DFT results

tetragonal ordered Hf₀.₅Ti₀.₅O₂ in I-4m2, biaxial ε∥ = -1%, (001) plane | GGA-PBEsol (remark: without LO-TO splitting) | top zone-centre optical mode: 706 cm^-1
trigonal ordered Cd₀.₅Hg₀.₅Te in P3m1, under 4 GPa | MACE-MPA-0+D3(BJ) (machine-learned potential) (remark: without LO-TO splitting) | top zone-centre optical mode: 162 cm^-1
tetragonal As₃GaIn₂ in I-4m2, +2.4% biaxial strain in (001), no Poisson relaxation | PBE+D4 (remark: without LO-TO splitting) | top zone-centre optical mode: 231 cm^-1
orthorhombic HfO₈SiSn₂ in Pmmm | SevenNet-0 (machine-learned potential) (remark: without LO-TO splitting) | top zone-centre optical mode: 838 cm^-1
rhombohedral AgBrINa in R3m | GGA-PBEsol (remark: without LO-TO splitting) | top zone-centre optical mode: 146 cm^-1
rhombohedral ordered Cd₀.₅Zn₀.₅S in R3m | GGA-PBE (remark: without LO-TO splitting) | top zone-centre optical mode: 309 cm^-1
HfCo3P2 in P6/mmm | MACE-MPA-0 (machine-learned potential) (remark: without LO-TO splitting) | top zone-centre optical mode: 364 cm^-1
AcH2 in Fm-3m, -2.25% uniaxial strain along [111], other dimensions held | r2SCAN meta-GGA (remark: without LO-TO splitting) | top zone-centre optical mode: 973 cm^-1
3C-SiC in F-43m, -1% biaxial strain in the (001) plane | GGA-PBE (remark: without LO-TO splitting) | top zone-centre optical mode: 789 cm^-1; vs lab value: unstrained SiC (3C (zinc blende), F-43m): highest zone-centre phonon 797.5 cm⁻¹ (292 K, FTIR reflectance)
δ′-LiAl3 in Pm-3m, +6.75% shear strain between [001] and [110] | GGA-PBE (remark: without LO-TO splitting) | top zone-centre optical mode: 404 cm^-1
In2PSb in P-4m2 | MACE-MPA-0+D3(BJ) (machine-learned potential) (remark: without LO-TO splitting) | top zone-centre optical mode: 288 cm^-1
anatase titanium(IV) oxide, +3% [110]/[001] shear strain | GGA-PBEsol (remark: without LO-TO splitting) | top zone-centre optical mode: 622 cm^-1; vs lab value: unstrained TiO2 (anatase, I41/amd): highest zone-centre phonon 639 cm⁻¹ (powder, Raman)
Pb3MgS4 in R-3m | PET-MAD-S 1.6 (machine-learned potential) (remark: without LO-TO splitting) | top zone-centre optical mode: 302 cm^-1
CuPt-ordered In₀.₅Ga₀.₅Sb in R3m, biaxial ε∥ = +2%, (0001) plane | DFT-LDA (remark: without LO-TO splitting) | top zone-centre optical mode: 208 cm^-1
tetragonal ordered Ga₀.₇₅Al₀.₂₅As in I-42m | PBEsol+D3 (remark: without LO-TO splitting) | top zone-centre optical mode: 366 cm^-1
GeSSe, sheet, +2.4% uniaxial strain in its plane, at right angles to a shortest lattice vector | GGA-PBE (remark: without LO-TO splitting) | top zone-centre optical mode: 346 cm^-1
orthorhombic Pb₂ZrTiO₆ (lead zirconate titanate 50/50) in Amm2 | SevenNet-l3i5 (machine-learned potential) (remark: without LO-TO splitting) | top zone-centre optical mode: 776 cm^-1
ordered W₀.₅Mo₀.₅S₂, free-standing 2D crystal, both in-plane lattice constants changed by +1% | GGA-PBE (remark: without LO-TO splitting) | top zone-centre optical mode: 442 cm^-1
tetragonal Co₂TaW₂ in I4/mmm | EAM (force field) (remark: without LO-TO splitting) | top zone-centre optical mode: 224 cm^-1
monoclinic GeP₄Sn₂ in P2₁/m | PET-OMAD-S (machine-learned potential) (remark: without LO-TO splitting) | top zone-centre optical mode: 389 cm^-1
tetragonal LuO₆Sr₂V in P4/mmm | PET-MAD-S 1.6 (machine-learned potential) (remark: without LO-TO splitting) | top zone-centre optical mode: 786 cm^-1
cubic Na₃As (trisodium arsenide) in Fm-3m | PW91 (remark: without LO-TO splitting) | top zone-centre optical mode: 168 cm^-1
CdZnIn4O8 in F-43m | GGA-PBEsol (remark: without LO-TO splitting) | top zone-centre optical mode: 615 cm^-1
rhombohedral ordered Ge₀.₂₅Si₀.₇₅ in R3m, biaxial ε∥ = +0.75%, (0001) plane | GGA-PBEsol (remark: without LO-TO splitting) | top zone-centre optical mode: 483 cm^-1; vs lab value: Ge0.25Si0.75 (diamond-type random alloy, Fd-3m): highest zone-centre phonon 502 cm⁻¹ (film, 300 K, Raman scattering)